{"formula": "TiNiGe2", "sg": "Pmn21", "case": "(100) surface, 7.7 Å film", "xc": "DFT (LDA)", "density of states within about 0.2 eV of the Fermi energy [states/eV per atom]": 0.623}
{"formula": "NbW2CN2", "sg": "C2", "case": "(100) surface, 9.1 Å film", "xc": "DFT-PBEsol", "surface energy per unit area [J m⁻²]": 3.41}
{"formula": "hexagonal ordered Zr0.25Ti0.75", "sg": "P6_3/mmc", "case": "(0001) slab, 4.7 Å thick", "xc": "DFT-PBE", "remark": "doubtful: it includes the strain energy of another functional's geometry", "surface energy per unit area [J m⁻²]": 1.64}
{"formula": "hexagonal TaSi", "sg": "P6_3/mmc", "xc": "DFT-r2SCAN", "density of states within about 0.2 eV of the Fermi energy [states/eV per atom]": 0.761}
{"formula": "trigonal Ga2AlAs3", "sg": "P3m1", "case": "(11-20) slab, 8.1 Å thick", "xc": "DFT (LDA)", "E_vac − E_CBM [eV]": 4.11}
{"formula": "rhombohedral ordered Sc0.5In0.5N", "sg": "R-3m", "case": "hafnium dopant on a scandium site, on 1 of 7 sublattice sites", "xc": "DFT-PBE", "length of lattice vector a [Å]": 3.281, "c [Å]": 15.90, "⟨d⟩ from the doped site to its 6 NNs [Å]": 2.232, "volumetric strain based on volume per atom [%]": 0.576}
{"formula": "Al5InSb6", "sg": "P31m", "case": "(10-10) surface, 6.5 Å film", "xc": "DFT (LDA)", "E_vac − E_CBM [eV]": 4.74}
{"formula": "rhombohedral Zn3S2Se", "sg": "R3m", "case": "neutral selenium vacancy, 24 atoms per supercell, pure elements as reference", "xc": "MACE-MPA-0 (machine-learned potential)", "defect formation energy [eV]": 3.48}
{"formula": "YTaO4", "sg": "P21", "case": "(001) surface, 10.8 Å film", "xc": "MACE-MPA-0+D3(BJ) (machine-learned potential)", "surface energy per unit area [J m⁻²]": 2.15}
{"formula": "half-Heusler MgAgSb", "case": "(110) slab, 6.9 Å thick", "measured": "bulk MgAgSb (I-4c2): band gap 0.16 eV (estimate from experiment)", "xc": "DFT-r2SCAN", "computed band gap [eV]": 0.00}
{"formula": "half-Heusler MnCoSb", "sg": "F-43m", "xc": "DFT-PBE", "remark": "doubtful: the average over energy may be far from the value at the Fermi level itself, and can even change the other way", "spin polarization near the Fermi level [%]": 67.18}
{"formula": "cubic V3Cr", "sg": "Fm-3m", "case": "tantalum dopant on a vanadium site (next to 4 Cr and 4 V), on 1 of 24 sublattice sites", "xc": "r2SCAN+rVV10", "density of states within about 0.4 eV of the Fermi energy [states/eV per atom]": 1.335}